{"formula": "GdAu2Ge2", "sg": "I4/mmm", "xc": "r2SCAN", "mean atomic volume [A^3/atom]": 20.0}
{"formula": "Li3OsO4", "sg": "P2/c", "xc": "r2SCAN", "maximum local magnetic moment [Bohr magnetons]": 1.24, "spontaneous magnetization [T]": 0.00}
{"formula": "NaGdF4", "sg": "I4_1/amd", "xc": "PBE", "formation energy from the elements [eV per atom]": -3.63, "experiment": "NaGdF4 (alloy, P-6): formation enthalpy = -2306 kJ/mol (298 K, oxide melt solution calorimetry)"}
{"formula": "Ti2PbBi", "sg": "P-6m2", "xc": "r2SCAN", "formation energy from the elements [eV per atom]": -0.19}
{"formula": "Li4Mn2ZnGeAs2", "sg": "Imm2", "xc": "r2SCAN", "mean atomic volume [A^3/atom]": 16.8}
{"formula": "CuZn2GaSe4", "sg": "P-42m", "xc": "r2SCANh", "mean atomic volume [A^3/atom]": 22.2}
{"formula": "K4CrS3", "sg": "Cc", "xc": "r2SCAN", "maximum local magnetic moment [Bohr magnetons]": 3.17, "spontaneous magnetization [T]": 0.00, "energy by which FM order is favored over the best competing order [meV per magnetic atom]": -3}
{"formula": "LiNiO2", "sg": "I4_1/a", "xc": "r2SCAN+U", "density [g/cm3]": 4.84, "decomposition energy ΔEd (compound minus competing phases) [meV/atom]": 5, "experiment": "LiNiO2 (layered, R-3m): density = 4.7 g/cm³"}
{"formula": "GdS2", "sg": "P4/nmm", "xc": "PBE", "total magnetic moment per atom [Bohr magnetons per atom]": 0.00}
{"formula": "NiP2", "sg": "Pnnm", "xc": "PBE", "mean atomic volume [A^3/atom]": 13.9, "experiment": "NiP2 (C2/c): volume = 14.59 Å³/atom (diffraction)"}
{"formula": "CsRbMoO4", "sg": "Pnma", "xc": "HSE06", "mean atomic volume [A^3/atom]": 22.4}
{"formula": "VCrRh6", "sg": "Fm-3m", "case": "pair: Cr V", "xc": "PET-OMATPES, in a cluster expansion on structures that the potential relaxed and DFT didn't", "remark": "not scaled to DFT", "antisite defect fraction xAS(1000 K) from a DFT-scaled MLFF cluster expansion [%]": 50, "ordering energy ΔE_ord (CE of a machine-learned interatomic potential, with scaling to DFT) [meV/atom]": -5}